DFT results

(0001)-oriented rh-In2O3 surface, film thickness 4.9 Å | DFT (LDA) | γ_surf: 1.52 J/m^2
TaNbC2 (P1), Mo substituting for Nb (site 2 of 3), 1 in 6 | DFT (PBEsol) | near-Fermi-level density of states (DOS, window half-width ≈ 0.4 eV): 0.335 states/eV per atom
(11-20)-oriented rhombohedral ZrNbCN surface (R3m), film thickness 8.0 Å | SevenNet-0 (machine-learned potential) | γ_surf: 2.10 J/m^2
2H graphite (C), freestanding sheet, number of layers: 5 | optB88-vdW (remark: doubtful) | cleaving energy: 0.51 J/m^2
rutile ZnF2 (P42/mnm), F(i)⁰ defect, supercell of 24 atoms | DFT (r2SCAN) | total spin moment ms of the cell: 1 μB | maximum spin magnetic moment on a single atom: 0.443 μB
(1 1 0)-oriented chalcopyrite CuGaSe2 surface, film thickness 3.9 Å | HSE06+D3(BJ) | ionization energy: 6.20 eV
tetragonal LiAgCl2 (P4/mmm) | DFT (PBE) | mh* (harmonic average over directions): 0.651 m_0
(1 1 0)-oriented B1 CaO surface, film thickness 13.7 Å | PBE0@PBE | calculated smallest valence-to-conduction band gap at the same k-point: 4.351 eV; vs expt.: bulk CaO (Fm-3m): smallest direct gap = 7.08 eV (assigned to Γ though others put the least direct gap at X, at an unstated temperature)
orthorhombic PbGa2O4 (Ama2) | DFT (PBEsol) | length of lattice vector a: 8.565 Å | b lattice parameter: 9.368 Å | unit cell dimension c: 5.253 Å | crystallographic density Dx: 6.472 g cm⁻³ | mean distance to the closest neighbouring atom: 1.905 Å | mean Ga–neighbor distance (4 nearest neighbors): 1.848 Å; vs expt.: a = 8.575, b = 9.424, c = 5.22 Å (diffraction, on the paper's own axes)
Ni2PSbS2 (P21) | DFT (PBE) | V/N: 16.1 Å3/atom
MnP-type NiSi (Pnma), (100) surface, 5.1 Å film | DFT (PBEsol) | mean distance to the closest neighbouring atom: 2.262 Å | film thickness measured between the outermost atomic centers: 4.151 Å | minimum interatomic distance: 2.247 Å
(11-20)-oriented lithium niobate-type ZnGeO3 surface, film thickness 10.1 Å | PBEsol+D3 (remark: doubtful: it includes the strain energy of another functional's geometry) | γ_surf: 1.75 J/m^2